When SiGe5N8 (I-4) is calculated with PET-OMat-S+D3(BJ) (machine-learned potential), the polycrystalline shear modulus in the Voigt-Reuss-Hill approximation is 107.5 GPa, the E_VRH is 273.5 GPa, the highest Γ-point phonon frequency of the simulation cell is 862.5 cm^-1, the enthalpy of mixing ΔH_mix from the I-43d end members Ge3N4 and Si3N4 is 3.617 meV per atom, the Voigt-Reuss-Hill Poisson ratio ν_VRH is 0.273 and the calculated Vickers hardness (empirical relation) is 16.23 GPa.
We ran WC on the (001) surface of alpha-cristobalite-like CO2 (P41212) (4.2 Å film) and found that its theoretical band-gap energy is 4.9 eV.
When a (0001)-oriented InGaO3 surface (R-3) (film thickness 18.8 Å) is calculated with HSE06@PBE, the theoretical band-gap energy is 3.3 eV. When bulk InGaO3 (β-Ga2O3 type, C2/m) is measured, the band gap is 3.3 eV (approximate).
When Cs2IBr (P4/mmm) is calculated with PBE, the volumetric mass density is 4.177 g/cm³, the average nearest-neighbor distance ⟨d_NN⟩ is 3.937 angstrom, the average distance from Br to its 8 nearest neighbors is 3.937 angstrom and the average distance from I to its 8 nearest neighbors is 3.937 angstrom.
When a (100)-oriented GeZrO4 surface (Cmmm) (film thickness 13.1 Å) is calculated with r²SCAN, the average nearest-neighbor distance ⟨d_NN⟩ is 1.907 angstrom, the distance between the top and bottom atomic planes of the slab is 12.66 angstrom and the shortest interatomic distance d_min is 1.780 angstrom.
When a neutral sodium-site vacancy in Cs2NaCl3 (P-3m1) (supercell of 24 atoms) is calculated with PBE, the total spin magnetic moment of the cell is 0.995 μ_B and the maximum site-projected spin moment is 0.132 μ_B.
When MoB4 (Immm) is calculated with r²SCAN, the incompressibility is 287 GPa.
When a (010)-oriented Hf2ZrCN2 surface (Imm2) (film thickness 4.5 Å) is calculated with PBEsol, the γ_surf is 1.9 J/m2.
We ran PBE+D3(BJ) on a gallium-on-titanium substitution in HfTiSe2Te2 (P3m1) (1/4 substitution) and found that its density of states within about 0.4 eV of the Fermi energy is 0.322 states/eV per atom.
We ran r²SCAN on a (001)-cut slab of hafnium disilicide (t ≈ 9 Å, outermost Hf atoms replaced with Zr) and found that its E_vac − E_F is 4.3 eV.
We ran r²SCAN on an aluminum-on-cadmium substitution in rock-salt cadmium(II) oxide (1/16 substitution) and found that its energy of substitution is -3.5 eV.
We ran PBEsol on a neutral tellurium-site vacancy in Sn3STe2 (P-3m1) (supercell of 24 atoms) and found that its theoretical HOMO-LUMO gap is 0.000 eV.
When L12 TiZn3 (Pm-3m) is calculated with PBEsol, the enthalpy of formation is -0.2 eV per atom.
When α-cesium tin triiodide is calculated with HSEsol, the theoretical band-gap energy is 0.8 eV.
When a (11-20)-oriented Cd3SSeTe surface (P3m1) (film thickness 4.4 Å) is calculated with PBE+D3(BJ), the IP is 5.7 eV.
We ran PBE on a bromine-on-sulfur substitution in a sheet of Ta4SeS (1/4 substitution) and found that its a is 3.349 angstrom, its thickness d from the bottommost to the topmost atom is 8.392 angstrom, its average nearest-neighbor distance at the 5-coordinate dopant site is 3.205 angstrom and its relative variation of the area per atom is -0.746 %.
We ran PBE on the (010) surface of β-Ga2Se3 (Cc) (5.8 Å film) and found that its EA is 4.1 eV.
We ran r2SCAN+D3(BJ) on a 2D slab of HfSnS2Se2 (P2/m) (1 ML) and found that its EA is 6.2 eV.
When a neutral silver-site vacancy (site 1 of 3) in Ag5CuSn2 (Pmm2) (pure-element reservoirs, 32-atom supercell) is calculated with PBE (remark: doubtful: it includes the strain energy of another functional's geometry), the formation enthalpy is -0.1 eV.
When a 2D slab of In4Se3S (Pm) (1 ML) is calculated with r2SCAN+rVV10, the effective mass of electrons is 0.21 mₑ.
We ran r²SCAN on a (0001)-oriented stannic oxide surface (P3221) (film thickness 10.4 Å) and found that its theoretical band-gap energy is 2.3 eV. Experimentally, bulk SnO2 (rutile, P42/mnm) has a band gap of 3.8 eV (powder, UV-vis-NIR diffuse reflectance).
When YInSc8Ga2N12 (C2/m) is calculated with PBEsol, the enthalpy of formation is -1.5 eV per atom.
We ran PBE on MgZnF4 (Cmmm) and found that its ε_s is 7.
We ran LDA on trilithium antimonide (Pm-3m) and found that its a is 4.093 angstrom, its volumetric mass density is 3.454 g/cm³, its average nearest-neighbor distance ⟨d_NN⟩ is 2.894 angstrom and its shortest interatomic distance d_min is 2.894 angstrom. As measured, Li3Sb (phase not stated) has a density of 3.2 g/cm³ (290 K).
When Si4GeSn3 (Pmm2) is calculated with PBE, the a is 4.208 angstrom, the b is 8.312 angstrom, the unit-cell parameter c is 5.982 angstrom, the volumetric mass density is 4.295 g/cm³, the average nearest-neighbor distance ⟨d_NN⟩ is 2.508 angstrom and the average distance from Ge to its 4 nearest neighbors is 2.562 angstrom.
When a neutral C vacancy (site 3 of 3) in HfTaNbC3 (Imm2) (30-atom cell, from the pure elements) is calculated with LDA (remark: doubtful: it includes the strain energy of another functional's geometry), the formation enthalpy is 0.8 eV.
We ran PBE+D3(BJ) on a sheet of NbSnS4 (P2/m) (1 layer) and found that its cleavage energy E_cl is 0.4 J/m2.
When a sheet of WMoSe4 (Pmmn) (1 layer) is calculated with PBE+D3(BJ), the EA is 3.7 eV.
When a neutral Pt vacancy in LiMgPtSn (F-43m) (32-atom cell, from the pure elements) is calculated with PBEsol, the formation enthalpy is 2.5 eV.
When BaCaLiMgZn2 (Pm) is calculated with SevenNet-0 (machine-learned potential), the enthalpy of formation is -0.2 eV per atom.
We ran revPBE on an oxygen-on-nitrogen substitution (next to 1 Ge and 2 Si) in GeSi5N8 (I-4) (1/16 substitution) and found that its total spin magnetic moment of the cell is 1 μ_B and its maximum site-projected spin moment is 0.406 μ_B.
We ran r²SCAN on a tin-on-antimony substitution (next to 1 B) in In3B2AlSb6 (P2) (1/12 substitution) and found that its a is 5.935 angstrom, its b is 6.262 angstrom, its unit-cell parameter c is 9.419 angstrom, its average nearest-neighbor distance at the doped site is 2.324 angstrom and its relative change in mean atomic volume is -0.233 %.